crystal, space group, system, lab value, theory, calculated smallest direct gap [eV]
ordered ScIn0.5Ga0.5S3, Cm, +2% biaxial strain parallel to (001), -, DFT-HSE06, 2.745
CsAg2Cl3, Cmcm, -, -, DFT-HSE06, 3.757
InGaAl4As6, C222, +2.4% biaxial strain parallel to (001), -, HSE06@PBE, 1.610
alpha-cristobalite SiO2, P4_12_12, -, "SiO2 (P42/mnm): optical gap = 8.75 eV (single crystal, 290 K, optical absorption threshold)", vdW-DF-C09, 5.460
Mg2GeSiO6, Cc, +3% shear strain between [100] and [010], -, PBE+D3(BJ), 3.761
ordered In0.8Ga0.2P0.8As0.2, Cm, -2% biaxial strain parallel to (001), -, DFT-PBE, 0.458
cubic perovskite RbMgF3, -, -, -, GW (G0W0 from LDA), 11.25
CaTiO2S, P3m1, -, -, DFT-HSE06, 3.018
ordered Mg0.5Zn0.5O, R-3m, -1% biaxial strain parallel to (0001), "Mg0.5Zn0.5O (alloy, P63mc): band gap = 4.5 eV (film)", mBJ, 3.976
SrPbTi2O6, P4/mmm, -, -, DFT-HSE06, 3.411
LaY5Al2O12, Cm, "[001], [010] shear strain component = +1.12%", -, DFT-PBEsol, 4.494
hexagonal BaCl2, -, -, -, PBE0@PBE, 6.621
LaOI, P4/nmm, -, "band gap = 4.82 eV (powder, diffuse reflectance)", DFT-PBEsol, 3.216
MgZnTe2, R3m, -, -, AM05, 1.456
ordered ZnS0.5Se0.5, P3m1, -, -, PBE0, 3.195
cotunnite-type ZrO2, Pnma, -, "ZrO2 (monoclinic, P21/c): smallest direct gap = 5.3 eV (electron energy loss spectroscopy)", HSEsol, 4.371
ordered Ta0.75Nb0.25N, C2, -, -, GW (G0W0 from PBE), 1.017
CaSO4, F-43m, [001] axis strained uniaxially by +1%, -, PBE+D3(BJ), 5.024
ordered Ge0.5Si0.5O2, P2_1/c, -, -, PBEsol+U, 2.503
rock-salt CdS, Fm-3m, -, "CdS (wurtzite, P63mc): band gap = 2.42 eV (at Γ)", HSEsol, 2.829
O3-NaScO2, -, -, -, DFT-PBEsol, 4.772
ordered Ba0.5Sr0.5ZrO3, Fm-3m, "[110], [001] shear strain component = +3.38%", -, HSE06@PBE, 4.993
SnMgO2, P2_1/m, -, -, PBE0@PBE, 3.895
Na3HF2, C2/m, [100] axis strained uniaxially by +0.8%, -, HSE06@PBE, 5.374